Computed values

When pre-perovskite lead titanate ((001) in-plane biaxial strain of +1.5%) is calculated with LAK, the computed smallest direct gap is 2.775 eV. We ran RPBE on ZrSnSe4 (I-4) (+3% biaxial strain in the (110) plane) and found that its computed smallest direct gap is 0.834 eV. We ran HSE06@PBE on AlBN$_2$ (P$\bar{3}$m1, trigonal) (under 6 GPa) and found that its computed smallest direct gap is 2.776 eV. When TiO$_2$ (titanium dioxide) (P4$_2$/nmc, tetragonal) (using the ZrO$_2$ cell parameters) is calculated with GW (G0W0 from PBE), the computed smallest direct gap is 3.148 eV. Experimentally, unstrained TiO2 (anatase, I41/amd) has a smallest direct gap of 3.98 eV (experiment quoted from earlier work). When BaMgSn2O6 (P4/mmm) is calculated with LAK, the computed smallest direct gap is 2.435 eV. When AgCd$_2$GaS$_4$ (Pmn2$_1$, orthorhombic) is calculated with HSE06@PBE, the computed smallest direct gap is 2.178 eV. Measurements on it find an optical gap of 2.15 eV (orthorhombic, 300 K). When Pb$_2$Zn$_2$Se$_3$Te (Pm, monoclinic) is calculated with HSE06, the computed smallest direct gap is 1.673 eV. When NaLiBa2As2 (P-62m) is calculated with HSE06@PBE, the computed smallest direct gap is 1.395 eV. We ran r2SCAN on BaSrCaMgSi$_2$O$_8$ (P3m1, trigonal) and found that its computed smallest direct gap is 5.491 eV. When a sheet of GaS is calculated with PBE, the computed smallest direct gap is 2.509 eV. We ran PBE0@PBE on Al2GaInN4 (#6) and found that its computed smallest direct gap is 3.386 eV. We ran HSE06 on ScAl3O6 (P-3m1) (at 8 GPa) and found that its computed smallest direct gap is 6.188 eV. We ran HSE06 on Sn3TeSSe4 (Cm, No. 8) and found that its computed smallest direct gap is 1.289 eV. We ran PBE0 on TiSi$_2$O$_6$ (C222, orthorhombic) ((001) in-plane biaxial strain of -1%) and found that its computed smallest direct gap is 6.684 eV. We ran GW (G0W0 from PBE) on half-Heusler NbCoSn ((001) in-plane biaxial strain of +1.5%, no out-of-plane cell relaxation) and found that its computed smallest direct gap is 1.507 eV. We ran HSE06@PBE on ZrNF (F-43m) (-1% uniaxial strain along [001]) and found that its computed smallest direct gap is 5.456 eV. When SnSi$_2$O$_6$ (C222, orthorhombic) is calculated with SCAN, the computed smallest direct gap is 3.951 eV. We ran PBEsol on hexagonal tungsten trioxide (P6/mmm, hexagonal) and found that its computed smallest direct gap is 1.340 eV. In experiments on WO3 (P21/c), the smallest direct gap is 3.5 eV (direct optical gap, photoelectrochemical). We ran GW (G0W0 from PBE) on BaO (barium oxide) (P4/nmm, tetragonal) and found that its computed smallest direct gap is 4.691 eV. As measured, BaO (NaCl type, Fm-3m) has a smallest direct gap of 3.98 eV (single crystal, 2 K, direct gap at X point). When Ba$_2$HfZrO$_6$ (P4/mmm, tetragonal) is calculated with HSE06@PBE, the computed smallest direct gap is 5.271 eV. When rutile GeO2 (P42/mnm) (+6.75% shear strain between [100] and [001]) is calculated with HSE06@PBE, the computed smallest direct gap is 2.939 eV. Experiment gives unstrained GeO2 (rutile, P42/mnm) a band gap of 4.68 eV (10 K, optical absorption). When TaVO$_5$ (P2$_1$/m, monoclinic) (using the TaNbO$_5$ cell parameters) is calculated with PBE, the computed smallest direct gap is 1.150 eV. We ran rev-vdW-DF2 on CdGe2I6 (P-3m1) (+1.5% shear strain between [11-20] and [1-100]) and found that its computed smallest direct gap is 2.010 eV. When InB$_2$P$_3$ (R3, rhombohedral) ((11$\bar{2}$0) in-plane biaxial strain of +1%) is calculated with HSE06@PBE, the computed smallest direct gap is 1.262 eV. We ran LDA on WMoSTe$_3$ (P3m1, trigonal) and found that its computed smallest direct gap is 0.651 eV. We ran PBE on a two-dimensional crystal of LiCuBr$_2$ and found that its computed smallest direct gap is 2.315 eV. When ZrSnS4 (P-3m1) is calculated with HSE06, the computed smallest direct gap is 2.371 eV. When Ga6AlP3As4 (R3m) is calculated with PBEsol, the computed smallest direct gap is 0.919 eV. When InGa$_2$AlSb$_4$ (Pm, monoclinic) is calculated with HSE06@PBE, the computed smallest direct gap is 0.913 eV. When ordered Ga$_{0.5}$Al$_{0.5}$N (Pmn2$_1$, orthorhombic) is calculated with GW (G0W0 from PBE), the computed smallest direct gap is 4.362 eV. When CuAlCl4 (P-42c) is calculated with PBEsol, the computed smallest direct gap is 2.758 eV. Experimentally, CuAlCl4 (P-42c) has an optical gap of 4.3 eV (powder, diffuse reflectance edge). We ran mBJ on ordered Ge$_{0.25}$Si$_{0.75}$O$_2$ (P$\bar{4}$, tetragonal) and found that its computed smallest direct gap is 7.894 eV.